{"compound": "Cd₄MgSeTe₄", "space_group": "R3m", "method": "r2SCAN", "mean atomic volume [Å³/atom]": 33.6}
{"compound": "Mg₂SiO₄", "space_group": "P-3m1", "system": "-1.2% uniaxial strain along [1-100]", "method": "rigid-ion Morse (force field)", "mean atomic volume [Å³/atom]": 10.7, "experiment": "unstrained Mg2SiO4 (Pnma): volume = 10.34 Å³/atom (296 K, diffraction)"}